| Compound | Space group | System | Theory | Remark | Result | observed |
|---|---|---|---|---|---|---|
| trigonal RhNaS$_2$ | No. 164 | - | HSE06 | - | calculated band gap 2.13 eV | - |
| Ga3PAsSb | P-4m2 | Sn substituting for As, 1 in 4 | PBEsol | doubtful | substitution energy 1.18 eV | - |
| trigonal Y$_3$AsS$_2$(10$\bar{1}$0) slab | No. 164 | 10.2 Å film | HSE06 | - | density of states within about 0.2 eV of the Fermi level 0.352 states/eV per atom | - |
| ThCr2Si2-type BaRu2As2 | I4/mmm | - | r2SCAN | - | lattice constant a 4.164 Å; lattice constant c 12.40 Å | a = 4.152, c = 12.25 Å (ThCr2Si2-type tetragonal, 300 K, powder XRD) |
| hexagonal NpBr$_3$(0001) slab | No. 176 | 8.7 Å film | PBEsol+SOC | - | surface energy 0.20 J/m² | - |
| cubic AgLuFr$_2$Br$_6$ | No. 225 | neutral H interstitial ($\mathrm{H_{i}}$), 30-atom cell | r2SCAN | - | net spin moment of the cell 1 μB | - |
| rhombohedral Sn$_3$CoAg$_2$Se$_8$ | No. 166 | neutral Se vacancy ($\mathrm{V_{Se}}$) (next to 1 Ag and 3 Sn), 28-atom cell | LDA | - | density of states within about 0.4 eV of the Fermi level 0.334 states/eV per atom; spin polarisation near the Fermi level 6.85 %; net spin moment of the cell 0.666 μB; largest spin moment on one atom 0.679 μB | - |
| tetragonal NaCsSb(100) slab | No. 139 | 10.9 Å film | PET-MAD-S 1.6 (machine-learned potential) | - | surface energy 0.35 J/m² | - |
| trigonal Al$_6$Cu$_3$Ag | No. 156 | In substitutional on Al ($\mathrm{In_{Al}}$) (site 4 of 6), 1 in 24 | PBEsol | - | density of states within about 0.4 eV of the Fermi level 0.283 states/eV per atom | - |
| Ir2Pt | I4/mmm | (100) surface, 5.5 Å film | optB88-vdW | doubtful: it includes the strain energy of another functional's geometry | surface energy 2.79 J/m² | - |
| monoclinic ordered Ga$_{0.5}$Al$_{0.5}$As$_{0.25}$Sb$_{0.75}$ | No. 8 | - | r2SCAN | - | lattice constant a 7.408 Å; lattice constant b 4.278 Å; lattice constant c 28.02 Å | - |
| Co4Pt3Ni | Immm | (010) surface, 9.3 Å film | EAM (force field) | - | surface energy 2.49 J/m² | - |